Calculated properties

| crystal | space group | theory | result | measured |
|---|---|---|---|---|
| Ba2SrPd | Immm | r2SCAN | volume 48.9 Å³ per atom | - |
| Zr₂CuSb₃ | P4̄m2, no. 115 | r2SCAN | density 7.62 g/cm³; energy above competing phases 65 meV/atom; cohesive energy 4.33 eV/atom; states at Fermi level 0.44 per eV per atom | - |
| Ba2CoO4 | Pnma | r2SCAN | volume 16.8 Å³ per atom | volume = 16.52 Å³/atom (diffraction) |
| KLiCdO₂ | C2/m, no. 12 | r2SCAN | density 4.15 g/cm³; cohesive energy 3.33 eV/atom | - |
| CuNi₉O₁₀ | P1̄, no. 2 | r²SCAN+U | calculated band gap 0.65 eV | - |
| WRu₅Si₄(105) surface | P4/mmm, no. 123 | r2SCAN | work function 4.95 eV | - |
| ZrNiBi | F4̄3m, no. 216 | PBEsol+DMFT at 600 K with a fixed double counting, paramagnetic | paramagnet's gap by DMFT 0.0 eV; mass enhancement by DMFT 1.06; electronic heat capacity coefficient γ by DMFT, per formula unit 4.8 mJ/(mol K²); largest instantaneous local moment along one axis by DMFT 0.97 μB; paramagnet's largest lasting local moment along one axis by DMFT 0.03 μB | - |
| spinel cadmium aluminate | - | r2SCAN | shear modulus 72 GPa; Young's modulus 192 GPa | - |